Fe7Co6Ni (P2/m, #10) by DFT-PBE -> net spin moment 2.20 Bohr magnetons per atom
rock-salt SnS (Fm-3m), +2% biaxial strain in the (001) plane by DFT-PBEsol -> crystal density 5.133 g cm⁻³, average nearest-neighbour interatomic distance 2.855 angstrom, minimum distance from S to its nearest neighbors 2.855 angstrom, maximum distance from S to its first-shell neighbors 2.923 angstrom, out-of-plane strain normal to (001) -0.372 % [lab value: unstrained SnS (herzenbergite, Pnma): density 5.2 g/cm³ (from X-ray cell)]
V3GeN (Cmcm, #63), at p = 2.5 GPa by DFT-r2SCAN -> maximum distance from Ge to its first-shell neighbors 2.555 angstrom, relative change in volume ΔV/V_0 -1.201 %
cubic K2ReBr6 (Fm-3m), -2% biaxial strain in the (111) plane by HSE06@PBE (remark: not the ground state) -> calculated bandgap 2.50 eV
rutile VO2 (P4_2/mnm, #136), +1% [100] uniaxial strain by DFT-PBEsol -> cell parameter along the c axis 2.801 angstrom, crystal density 4.760 g cm⁻³, average nearest-neighbour interatomic distance 1.905 angstrom, minimum distance from V to its nearest neighbors 1.905 angstrom, maximum distance from V to its first-shell neighbors 1.922 angstrom, mean transverse strain ε_trans -0.402 % [lab value: unstrained VO2 (VO2 (R), rutile, P42/mnm): a = 4.554, c = 2.85 Å; unstrained VO2 (tetragonal, P42/mnm): density 4.65 g/cm³ (theoretical density)]
ordered HgS0.5Se0.5 (P-4m2, #115) by SevenNet-0 (machine-learned potential) -> cell volume per atom 28.9 Å^3/atom
LaI2, ultrathin sheet by DFT-PBE -> WF 3.98 eV
CdHgZnSe3 (Imm2) by PET-OMAD-S (machine-learned potential) -> E_form -0.47 eV per atom
NiPtGeSi (Pmn21) by AM05 (remark: doubtful: it includes the strain energy of another functional's geometry) -> E_form -0.55 eV per atom
α-Pb3V2O8 by PET-OMAD-S (machine-learned potential) -> cell volume per atom 14.9 Å^3/atom [lab value: Pb3V2O8 (R-3m): volume 16.27 Å³/atom (diffraction)]
KAuO (P6_3/mmc, #194) by SevenNet-0 (machine-learned potential) -> frequency of the lowest Γ-point optical mode (negative values denote imaginary frequencies) -193.6 cm-1
SmLa (R-3m, #166), +1.5% [1-100] uniaxial strain by PET-OMat-S (machine-learned potential) -> E_strained − E_unstrained 0.907 meV/atom, uniaxial stress (+ tensile, − compressive) 0.548 GPa
ordered Sn0.5Si0.5O2 (C2, #5), at p = 4 GPa by PBE+D3(BJ) -> conduction-band effective mass 0.53 m_0
WTe2, sheet by revPBE -> average in-plane Young's modulus of the sheet 82.34 N/m
ZrNiSi2 (P4/mmm, #123), cell parameters taken from TiNiSi2 by LAK -> DOS within ~0.2 eV of E_F 0.387 states/eV per atom, Fermi velocity averaged over the Fermi surface 5.355 10⁵ m/s, maximum local spin moment 0.000 μ_B
double perovskite Gd2ZnTiO6 by PBE+U -> cell volume per atom 12.0 Å^3/atom